Calculated properties

Cd2PdIn in F-43m; r2SCAN; electronic DOS in a window of about ±0.2 eV centered on the Fermi energy 0.230 states/eV per atom; average band velocity magnitude at E$_{F}$ 13.06 10⁵ m/s
ZrS2 in P21/c; PBEsol; calculated E$_{g}$ 0.5 eV; vs measured: ZrS2 (1T, P-3m1): band gap = 1.68 eV
Cu3Au-type Cu$_{3}$Pd, biaxial ε$_{∥}$ = -1%, (111) plane; PBEsol; mean atomic volume 12 Å3/atom; vs measured: unstrained Cu3Pd (Pm-3m): volume = 12.56 Å³/atom (diffraction)
orthorhombic NiSiTi; PBE; electronic DOS in a window of about ±0.4 eV centered on the Fermi energy 0.524 states/eV per atom
hexagonal GePdRu in P6$_{3}$/mmc, no. 194; MACE-MPA-0 (machine-learned potential); mean atomic volume 14 Å3/atom
SnMgO2, sheet, +3% uniaxial strain along a shortest lattice vector, other dimensions held; r2SCAN (remark: doubtful); electron affinity χ 1.0 eV
orthorhombic AlCu$_{3}$ in Pmm2, no. 25, fixed NiCu$_{3}$ cell; WC; electronic DOS in a window of about ±0.2 eV centered on the Fermi energy 0.294 states/eV per atom
rhombohedral HfN$_{4}$NbZr$_{2}$ in R3m, no. 160; PBEsol; E$_{form}$ -1.8 eV per atom
Na2Ba3Sr3 in R3m; AM05; electronic DOS in a window of about ±0.2 eV centered on the Fermi energy 1.186 states/eV per atom
trigonal C$_{4}$GeSi$_{3}$ in P3m1, no. 156; PBEsol; mean atomic volume 11 Å3/atom
monoclinic As$_{2}$Ni in C2/c, no. 15, uniaxial [001] strain of +3%; GW (G0W0 from PBE) (remark: doubtful: the step to a band edge, which was taken from another method's bands, may not hold here); calculated E$_{g}$ 0.2 eV; vs measured: unstrained As2Ni (β, rammelsbergite, marcasite type, Pnnm): band gap = 0.05 eV (ceramic, thermal gap, approximate, from data at 400-500 K, resistivity vs temperature)
hexagonal Gd$_{2}$SSe$_{2}$ in P-6m2, no. 187; MACE-MPA-0 (machine-learned potential); lowest Γ-point phonon frequency excluding acoustic modes (imaginary reported as negative) -47.16 1/cm